DFT results

HfTi3N4 (space group Cmmm), +3% (100) biaxial strain; GFN1-xTB (tight binding); cell volume per atom 10 A^3/atom
rutile-type tungsten dioxide, -1.2% (001) biaxial strain; PET-OMAD-S (machine-learned potential); cell volume per atom 11 A^3/atom; vs expt.: unstrained WO2 (P21/c): volume 11.09 Å³/atom (diffraction)
WReS2Se2 (space group P3m1); r2SCAN+D3(BJ); a-axis length 3.232 angstrom; c-axis length 12.63 angstrom; ρ 8.602 g/cm^3; mean distance to the closest neighbouring atom 2.438 angstrom
1T-titanium diselenide; MS2; N(E) within ~0.2 eV of E_F 0.224 states/eV per atom; average v_F 3.601 10⁵ m/s
In2AlP2As (space group P3m1); r2SCAN meta-GGA; cell volume per atom 25 A^3/atom
Ga3AlO6 (space group Cm), -1.2% [010] uniaxial strain; GGA-PBE; electron effective mass m* 0.27 m₀
Ga3AlAs4 (space group Cm), +3% [001] uniaxial strain; GFN1-xTB (tight binding); ΔE vs. the undeformed cell 4.168 meV atom⁻¹; applied uniaxial stress (σ > 0 for tension) 1.955 GPa
gold monoselenide (space group P6_3/mmc); PBE+D3(BJ); ρ 10.98 g/cm^3; mean distance to the closest neighbouring atom 2.766 angstrom; a-axis length 4.089 angstrom; c-axis length 5.764 angstrom; minimum nearest-neighbour distance for Au 2.766 angstrom; vs expt.: a = 4.12, c = 5.39 Å (diffraction)
rutile FeF2 (space group P42/mnm), +2% uniaxial strain along [100]; PET-OMat-S (machine-learned potential); ΔE vs. the undeformed cell 0.753 meV atom⁻¹; applied uniaxial stress (σ > 0 for tension) 0.967 GPa
LiPF4 (space group P-43m); GGA-PBEsol (remark: without LO-TO splitting); top zone-centre optical mode 537 cm^-1
Ge3Si7 (space group R3m); Tersoff (force field); Voigt–Reuss–Hill shear modulus 54.75 GPa; Hill Young's modulus E_H 136.7 GPa; elastic stiffness constant C11 173.3 GPa; elastic stiffness constant C12 54.89 GPa; elastic stiffness constant C13 44.42 GPa; elastic stiffness constant C33 182.6 GPa
SnGe3Se4, nanosheet, biaxial in-plane strain ε = -1.6%; GGA-PBE; m_h* (harmonic average over directions) 0.158 m₀; ΔE vs. the undeformed cell 4.037 meV atom⁻¹; mean normal membrane stress (tension positive) -0.912 N/m
Cd5S4Te (space group R3m); Stillinger-Weber (force field); cell volume per atom 26 A^3/atom
iron(II) sulfide, nanosheet; GGA-PBEsol; N(E) within ~0.2 eV of E_F 0.503 states/eV per atom; average in-plane Young's modulus of the sheet 83.74 N/m
NaAuHg (space group P-6m2); RPBE; E_f -0.3 eV per atom
TiGeO4 (space group Pnc2), at the lattice parameters of SnGeO4; HSE03; calculated band gap 3.3 eV
Sn3SSe5 (space group R3), +0.75% biaxial strain in the (0001) plane; PET-OMAD-S+D3(BJ) (machine-learned potential); cell volume per atom 23 A^3/atom
Ag3Fe2TaO6 (space group C2/m); PBE+U; a-axis length 5.496 angstrom; lattice parameter b 9.387 angstrom; c-axis length 6.448 angstrom; β angle of the conventional unit cell 111.6 degrees
Ba3HfZr2O9 (space group P4/mmm); SevenNet-l3i5 (machine-learned potential); K_0 152 GPa
Ga2NP (space group R3m); DFT-LDA; E_f -0.3 eV per atom
W4S5Se3 (space group P3m1), -0.5% (0001) biaxial strain; GFN1-xTB (tight binding); ΔE vs. the undeformed cell 0.632 meV atom⁻¹; average in-plane stress (σ_xx + σ_yy)/2 (tensile > 0) -1.156 GPa
Zn4CI4 (space group I4/mmm); r2SCAN meta-GGA; E_f 0.3 eV per atom
CoNi3Ge2Si2 (space group Pm); AM05; E_f -0.4 eV per atom
trigonal tellurium (space group P3_121); PET-OMat-S (machine-learned potential) (remark: doubtful: it relaxed to a cell whose proportions differ from the given one's by over 8%); Voigt–Reuss–Hill shear modulus 11.58 GPa; Hill Young's modulus E_H 29.99 GPa; elastic stiffness constant C11 32.34 GPa; elastic stiffness constant C12 15.32 GPa; elastic stiffness constant C13 20.55 GPa; elastic stiffness constant C33 49.30 GPa; vs expt.: shear modulus 16 GPa (trigonal), Young's modulus 41.4 GPa, C11 32.57 GPa (single crystal), C12 8.6 GPa (trigonal, single crystal), C13 24.9 GPa (trigonal, single crystal, 298 K), C33 71.7 GPa (trigonal, single crystal, 298 K)